Computed values

Q: What does PBE+D3 give for corundum (Al₂O₃)?
A: The volume is 8.6 Å³ per atom.
As measured, it has a volume of 8.53 Å³/atom (diffraction).

Task: estimate the B3LYP result for phenacite-type Li₂WO₄.
Answer: lattice constant a 14.486 Å and lattice constant c 9.650 Å
In the lab, it shows a = 14.361, c = 9.602 Å (phenakite type, single crystal, X-ray diffraction).

Task: estimate the r2SCAN, corrected for spin-orbit coupling result for triclinic In1 P2 Se6 Tl1 (P1̄, No. 2).
Answer: calculated band gap 1.80 eV

Task: estimate the GGA-PBEsol result for MgCu2-type ZrFe₂.
Answer: net moment 0.97 μB per atom
As measured, it has a saturation moment per atom of 1.04 μB (cubic Laves, polycrystal, 4.2 K, saturation magnetization).

Q: What does LDA give for rock-salt EuSe (Fm-3m)?
A: The net moment is 3.46 μB per atom.
In experiments on EuSe (Fm-3m), the saturation moment per atom is 3.35 μB (0 K).

Q: What does HSE06 with spin-orbit coupling give for monoclinic Au1 I1 Te1 (P2₁/c, No. 14) (geometry from r2SCAN plus rVV10 nonlocal correlation)?
A: The calculated band gap is 1.15 eV.
In experiments on it, the optical gap is 0.9 eV (approximate value, spectral reflectance).

Q: What does B3LYP give for orthorhombic mercury chloride HgCl₂ (Pnma, No. 62) (remark: it relaxed far from the starting structure)?
A: The calculated least direct gap is 4.73 eV.
In experiments on it, the band gap is 4.4 eV.

Q: What does HSE06+D3 give for the gallium nitride GaN?
A: The electronic permittivity is 5.05.
In experiments on it, the electronic permittivity is 5.47 (from refractive index squared).

Q: What does GGA-PBEsol give for orthorhombic perovskite NaMnF₃?
A: The elastic constant C33 is 92.2 GPa, the elastic constant C44 is 20.9 GPa and the elastic constant C66 is 25.8 GPa.

Task: estimate the r2SCANh result for defect pyrochlore AgSbO₃.
Answer: lattice constant a 10.255 Å
As measured, it has a = 10.27 Å (powder X-ray diffraction).

Q: What does vdW-DF3-opt2 give for Ruddlesden-Popper Sr₂TiO₄ (remark: without LO-TO splitting)?
A: The top optical phonon is 553 cm⁻¹.
In the lab, Sr2TiO4 (I4/mmm) shows a highest zone-centre phonon of 578 cm⁻¹ (powder, Raman).

Q: What does SCAN give for monoclinic Ga₂S₃?
A: The calculated least direct gap is 2.27 eV.
Measurements on it find a band gap of 3.05 eV (monoclinic, single crystal, 300 K, thermoreflectance).

Q: What does r2SCAN0 give for zinc-blende CuBr (remark: without LO-TO splitting)?
A: The top optical phonon is 133 cm⁻¹.
In the lab, it shows a highest zone-centre phonon of 135 cm⁻¹ (77 K, inelastic neutron scattering).

Task: estimate the LC-ωPBE result for Na2Zn3(SeO3)4 (C2/c) (on the r2SCAN structure).
Answer: calculated band gap 10.56 eV

Task: estimate the MS2 result for AlB2-type TbB₂.
Answer: lattice constant a 3.260 Å and lattice constant c 3.892 Å
As measured, it has a = 3.296, c = 3.889 Å (diffraction).

Task: estimate the HSE06+D3 result for B1 PbTe.
Answer: calculated least direct gap 1.03 eV
As measured, it has a smallest direct gap of 0.32 eV (rocksalt, 300 K).